DFT results

| Formula | Space group | System | Theory | Remark | Volume [Å³ per atom] | experiment |
|---|---|---|---|---|---|---|
| La3Bi2Se | #71 | - | PBEsol | - | 32.6 | - |
| ordered ScSb0.5P0.5 | #194 | - | HSE06 | - | 21.9 | - |
| ordered MnS0.8Se0.2 | #8 | - | SevenNet-0 (machine-learned potential) | not the ground state | 23.3 | - |
| ZnCdSn3O8 | Cm | +1.5% uniaxial strain along [010] | r2SCAN | - | 13.1 | - |
| LiTaOsSn | #216 | - | PET-OMat-S (machine-learned potential) | - | 16.1 | - |
| Ba3SrI4Br4 | #6 | - | PBEsol | - | 34.8 | - |
| KCaAs | P4/nmm | - | HSE06 | - | 33.7 | - |
| MgZnO2 | P-6m2 | - | PET-OMat-S (machine-learned potential) | - | 11.6 | - |
| Ba2ZrPbO6 | #225 | - | vdW-DF-C09 | - | 15.4 | - |
| ordered Sn0.5Ge0.25Si0.25 | #25 | -1.5% uniaxial strain along [010] | rMS-RPBEl | - | 28.0 | - |
| TaNb3C2Sb2 | #156 | - | mBEEF | - | 15.5 | - |
| Cu2InGaSe3S | #8 | - | PBEsol | - | 21.9 | - |
| Cu2ZnI4 | #121 | - | HSE06 | - | 32.5 | - |
| LaCoAl5 | P4/mmm | - | HSE06 | - | 18.3 | - |
| KBr2 | C2/m | - | mBEEF | - | 39.3 | - |
| B3P2Bi | #156 | - | HSE06 | - | 14.3 | - |
| Pb3SnSe3Te | R3m | -2% biaxial strain in the (0001) plane | r2SCAN+rVV10 | - | 29.1 | - |
| MoO2 | #225 | - | r2SCAN | - | 9.9 | MoO2 (P21/c): volume = 10.83 Å³/atom (diffraction) |
| CdHg2In3Sb3S3 | #8 | - | r2SCAN | - | 30.8 | - |
| Zr2TiPt3GeSi2 | #44 | - | PBEsol | - | 18.2 | - |
| Pt2Se3Te | P3m1 | -1% uniaxial strain along [1-100] | HSE06+D3(BJ) | - | 19.9 | - |
| Al3B2NP4 | R3m | - | HISS | - | 14.5 | - |
| As4Se5 | #11 | - | MACE-MPA-0+D3(BJ) (machine-learned potential) | - | 28.0 | - |
| CaPtIn2 | #63 | - | HSE06 | - | 22.8 | - |